DFT results

We ran r2SCAN+rVV10 on ZnInN₂ [I4̄2d, tetragonal] and found that its bulk modulus K is 143 GPa.
We ran r²SCAN on CaTa₃ON₅ [P1, triclinic] and found that its bulk modulus K is 203 GPa.
When π-SnSe [P2₁3, cubic] is calculated with r²SCAN, the bulk modulus K is 20 GPa. Experimentally, SnSe (Pnma) has a bulk modulus of 31 GPa (isothermal).
We ran r²SCAN on Li₂Ti₃Pd₂AuIn₂Al [I4̄m2, tetragonal] and found that its bulk modulus K is 119 GPa.
We ran r²SCAN on Be₄MoO₇ [P6₃mc, hexagonal] and found that its bulk modulus K is 208 GPa.
When Sr₃PbCu₈O₈ [P1̄, triclinic] is calculated with r2SCAN+U, the bulk modulus K is 71 GPa.
When Heusler Fe₂MnSi is calculated with r²SCAN, the bulk modulus K is 223 GPa.
We ran r2SCAN+rVV10 on TiTe₃ [P2₁/m, monoclinic] and found that its bulk modulus K is 35 GPa.
We ran GGA-PBEsol on MgZr₃N₄ [P6₃/mmc, hexagonal] and found that its bulk modulus K is 222 GPa.
We ran r²SCAN on BaRu₂O₈ [Fddd, orthorhombic] and found that its bulk modulus K is 41 GPa.
We ran r²SCAN on NaY₂RuIrH₁₂ [R3m, rhombohedral] and found that its bulk modulus K is 67 GPa.
We ran r²SCAN on ordered Mg₀.₅Zn₀.₅S [I4̄2d, tetragonal] and found that its bulk modulus K is 68 GPa.